Simulation summary

Q: What does DFT-r2SCAN give for strontium zirconium ruthenium oxide (Sr2ZrRuO6) (space group I4/m)?
A: The computed band gap is 0.00 eV.

Q: What does r2SCAN+rVV10 give for a two-dimensional structure of SnGeSe2 (space group Pmc21) (1 layer)?
A: The computed band gap is 1.24 eV.

In the lab, bulk BiLu (Fm-3m) shows a band gap of 0 eV (metallic, no gap).
Q: What does DFT-PBE give for the (001) rock-salt BiLu surface (space group Fm-3m) (6.2 Å film)?
A: The computed band gap is 0.00 eV.

Task: estimate the SCAN result for the (010) cotunnite-type CaH2 surface (5.3 Å film).
Answer: computed band gap 3.70 eV

Q: What does DFT-r2SCAN give for MoW3Te3Se5 (space group Pm)?
A: The computed band gap is 0.00 eV.

Q: What does DFT-r2SCAN give for a (010) thin film of magnesium zinc oxide (MgZn2O3) (about 15 Å thick ({110} on the underlying cubic axes))?
A: The computed band gap is 2.02 eV.

Task: estimate the DFT-HSE06 result for Ag4BrClI2 (space group I4mm).
Answer: computed band gap 2.16 eV

When Ta2O5 (phase not stated) is measured, the band gap is 4.0 eV (n-type).
Task: estimate the DFT-PBEsol result for tantalum oxide (Ta2O5) (space group Pmmn).
Answer: computed band gap 2.12 eV